crystal  symmetry  case  method  remark  result  measured
wurtzite ZnO with Na on 4.17% of the cation sites and compensating vacancies on 2.08% of the O sites  -  stress-free, one quasi-random Zn46Na2O47 cell  HSE06 hybrid DFT  this method missed its lab check  computed bandgap (counting any defect levels) 2.5 eV  -
0°-aligned BN/BN bilayer (bottom layer Ab, top layer Bc)  -  at -4% biaxial strain, sites lettered from the bottom, anions in capitals  HSE06 on r2SCAN+rVV10 geometries  not checked against measurements; the conduction edge is a shallow state that may depend on the vacuum's width  computed bandgap 5.6 eV  -
vacancy-compensated La-doped Pca2₁ HfO2, La on 6.25% of cation sites and vacancies on 1.56% of O sites  -  (001) film at -1% biaxial strain, one quasi-random Hf30La2O63 cell  HSE06 on r2SCAN+rVV10 geometries  not checked against measurements  computed bandgap (counting any defect levels) 5.1 eV  -
NiBr2  R-3m, rhombohedral  -  r2SCAN+rVV10//rev-vdW-DF2  open d shells are described poorly without a U; on a k-mesh that can miss the band edges  computed bandgap 1.9 eV  band gap 3.5 eV (single crystal, 100 K, photoconductivity)